At the DFT (PBEsol) level, Pb2NbTiO6 [P4/mmm] (+2.4% biaxial strain in the (110) plane) shows an energy relative to the unstrained cell of 12.36 meV/atom and a mean in-plane stress, positive in tension of 6.522 GPa.
Measurements on CoSbS (P213) find a = 5.844 Å (ullmannite type, high-pressure modification, 298 K) and a density of 7.08 g/cm³ (ullmannite type, high-pressure modification, 298 K, X-ray density). At the DFT (PBE) level, cobalt antimony sulfide (CoSbS) [P2$_{1}$3] shows a lattice constant a of 5.844 Å, a density of 7.081 g/cm³, a mean distance to the nearest neighbour of 2.395 Å, a shortest distance from Sb to its first shell of neighbours of 2.525 Å and a longest distance from Sb to its first shell of neighbours of 2.541 Å.
At the MEAM (force field) level, MnCoFe$_{2}$ [C2/m] shows a volume of 11.7 Å³/atom.
According to r2SCAN meta-GGA, SiGe2N4 [P21/m] (+1.5% biaxial strain in the (001) plane, other dimensions held) has a mean distance to the nearest neighbour of 1.790 Å, a shortest distance from N to its first shell of neighbours of 1.736 Å and a longest distance from N to its first shell of neighbours of 1.870 Å.
At the DFT (PBEsol) level, Sc$_{2}$GaAlO$_{6}$ [R3] shows a computed smallest direct gap of 4.238 eV.
According to PET-OMat-S+D3(BJ) (machine-learned potential), Hf$_{2}$SnSiO$_{8}$ [P-1] ((010) biaxial strain, ε = -0.5%) has an energy relative to the unstrained cell of 0.635 meV/atom and a mean in-plane stress, positive in tension of -1.851 GPa.
At the DFT (PBEsol) level, Sc3InN4 [R-3m] (-3% biaxial strain in the (0001) plane) (remark: doubtful) shows an energy relative to the unstrained cell of 32.95 meV/atom.
At the DFT (PBE) level, MgZnIn$_{4}$N$_{4}$F$_{4}$ [F-43m] shows a density of 5.434 g/cm³, a mean distance to the nearest neighbour of 2.081 Å, a lattice constant a of 9.407 Å and a mean distance from the In site to its 3 nearest neighbours of 2.221 Å.
At the WC level, a two-dimensional structure of Nb$_{2}$SeTe$_{3}$ (+1.6% uniaxial strain along the shortest lattice vector) shows a density of states within about 0.2 eV of the Fermi level of 0.887 states/eV per atom.
At the GLLB-SC level, MgSnS$_{2}$ [P4/nmm] (2 GPa) shows a mean electron effective mass of 0.73 m_e.
According to DFT (PBE), Ga$_{2}$AlP$_{3}$ [P3m1] has a computed smallest direct gap of 1.706 eV.
According to PBE+D3(BJ), RbCSeF$_{3}$ [P2$_{1}$/c] has a mean electron effective mass of 0.48 m_e.
According to optB88-vdW, Ag$_{2}$AuSn [P3m1] (8 GPa) has a density of states within about 0.4 eV of the Fermi level of 0.299 states/eV per atom.
According to optB88-vdW, YTaBr$_{7}$Cl [P1] (biaxially strained by +2.4% in the (100) plane, cell otherwise fixed) has a computed band gap of 1.43 eV.
According to DFT (PBEsol), anhydrite (calcium sulfate) [Cmcm] ((010) biaxial strain, ε = -1.5%) has a longest distance from S to its first shell of neighbours of 1.482 Å and a strain normal to the (010) plane of 0.799 %.
According to revTPSS, MgCdW$_{2}$O$_{8}$ [P2] (remark: doubtful: it includes the strain energy of another functional's geometry) has a formation energy of -2.05 eV/atom.
At the DFT (PBE) level, TiNbRu4Al2 [R-3m] shows an elastic constant C33 of 356.0 GPa, an elastic constant C44 of 101.9 GPa, a Poisson's ratio (Hill average) of 0.299, a longitudinal speed of sound in a polycrystal of 6.426 km/s, a transverse speed of sound in a polycrystal of 3.441 km/s and an elastic Debye temperature of 469.7 K.
At the MACE-MPA-0 (machine-learned potential) level, Li$_{2}$AuSb [F-43m] (+0.8% [111] uniaxial strain) shows an energy relative to the unstrained cell of 0.332 meV/atom and a uniaxial stress, positive in tension of 0.730 GPa.
According to DFT (PBE), TbZn$_{2}$Ga [Fm-3m] has a density of states within about 0.2 eV of the Fermi level of 1.181 states/eV per atom, a mean Fermi velocity of 2.623 10⁵ m/s, a spin polarisation near the Fermi level of -58.42 % and a largest spin moment on one atom of 6.551 μB.
At the r2SCAN meta-GGA level, WReO6 [Cmmm] (on the lattice of WMoO6) shows a density of states within about 0.4 eV of the Fermi level of 0.212 states/eV per atom.
According to PBE+D4, selenium (Se) [Pm-3m] has a density of states within about 0.2 eV of the Fermi level of 0.479 states/eV per atom and an energy relative to the P3121 structure of 104.4 meV/atom.
At the MACE-MPA-0+D3(BJ) (machine-learned potential) level, GeSiO$_{4}$ [P-3m1] shows a volume of 19.0 Å³/atom.
Measurements on MoFe2B4 (Immm) find a = 2.984, b = 3.128, c = 12.7 Å (diffraction, on the paper's own axes). At the DFT (PBEsol) level, MoFe$_{2}$B$_{4}$ [Immm] (-1% [010] uniaxial strain) shows a lattice constant a of 2.976 Å, a lattice constant b of 3.038 Å, a lattice constant c of 12.56 Å, a density of 7.339 g/cm³, a mean distance to the nearest neighbour of 1.939 Å and a shortest distance from B to its first shell of neighbours of 1.787 Å.
According to DFT (PBE), CdI2-type iridium ditelluride ((11-20) biaxial strain, ε = +1.5%) has a density of states within about 0.2 eV of the Fermi level of 0.581 states/eV per atom and a mean Fermi velocity of 5.483 10⁵ m/s.